rhombohedral Cd5S3SeTe in R3m, under 4 GPa by DFT-r2SCAN => volume 21.3 Å³ per atom
tetragonal FeCuS2 in I-4, under uniaxial strain of +1.5% in the [001] direction by SevenNet-0 (machine-learned potential) => volume 18.0 Å³ per atom; vs measured: unstrained FeCuS2 (I-42d): volume = 18.22 Å³/atom (diffraction)
SrSnO3 in Imma, at 5 GPa by DFT-HSE06 => volume 12.9 Å³ per atom; vs measured: SrSnO3 (Pnma) at ambient pressure: volume = 13.13 Å³/atom (diffraction)
Cu4I3Cl in P-43m by DFT-PBEsol => volume 24.3 Å³ per atom